Calculated properties

Compound; Symmetry; System; Method; Remark; V/N [Å^3/atom]; experimental value
SnO; Cmc21; -; PBE+D3(BJ); -; 17.5; volume = 19.88 Å³/atom (diffraction)
Mn₄P; No. 221; -; PET-OMat-S (machine-learned potential); not the ground state; 17.0; -
ordered BaZr₀.₅Ti₀.₅O₃; No. 99; -; PBEsol; -; 13.7; -
layered LiTiO₂; -; -; SevenNet-0 (machine-learned potential); -; 9.2; -
cubic zinc telluride; -; -; LDA; -; 27.3; volume = 28.22 Å³/atom (diffraction)
rutile tin(IV) oxide; -; -; PBEsol; -; 12.1; volume = 11.92 Å³/atom (diffraction)
copper germanium selenide; No. 8; -; SevenNet-l3i5 (machine-learned potential); -; 22.4; Cu2GeSe3 (Cc): volume = 21.48 Å³/atom (293 K, diffraction)
Rb₂As₃; No. 69; -; r²SCAN; -; 35.8; -
ordered In₀.₅Ga₀.₅P; No. 156; uniaxial strain ε = +1% along [0001]; CHGNet 0.3.0 (machine-learned potential); -; 23.1; -
MgLiBi; No. 216; -; PBEsol; -; 22.6; -
bcc elemental antimony; -; -; PET-OMat-S (machine-learned potential); -; 27.3; Sb (R-3m): volume = 29.99 Å³/atom (78 K, diffraction)
HfAlC₂; No. 166; biaxially strained by -1% in the (0001) plane; LAK; -; 11.2; -
face-centered cubic metallic silver; -; -; CHGNet 0.3.0 (machine-learned potential); -; 18.0; volume = 16.87 Å³/atom (diffraction)
open-framework elemental silicon (Si24); -; -; PBE; -; 22.0; Si (Fd-3m): volume = 20.02 Å³/atom (300 K, diffraction)
WSTe; No. 160; external pressure of 2 GPa; vdW-DF-cx; -; 20.6; -
B2 MgAg; No. 221; -; revPBE; -; 19.1; volume = 16.85 Å³/atom (diffraction)